Cu₄Be₁₀AuGa₅S₂₀ (#82) | HSE06 | calculated energy gap 3.28 eV
Na₂CaNb₄O₈ (sodium calcium niobium oxide) (#13) | HSE06 | calculated energy gap 2.21 eV
Ba-Bi compound Ba₃Bi₄ (#198) | r2SCAN+rVV10 | calculated energy gap 0.58 eV
Ca₃YGe₂SbTeO₁₄ (#53) | HSE06 | calculated energy gap 4.11 eV
Fe-Co-Ni compound FeCo₃Ni₄ (#38) | r2SCAN | calculated energy gap 0.00 eV
orthorhombic Bi₄Ti₃O₁₂ (#41) | HSE06 | calculated energy gap 3.94 eV; vs experimental value: band gap = 3.33 eV (orthorhombic layered perovskite (Aurivillius), powder, UV-vis diffuse reflectance spectroscopy)
NdLuSc₂O₆ (neodymium lutetium scandium oxide) (#26) | DD-RSH-CAM (remark: 4f levels left out) | calculated energy gap 7.65 eV
ordered InSe₀.₅S₀.₅ (#9) | DD-RSH-CAM with spin-orbit coupling | calculated energy gap 2.15 eV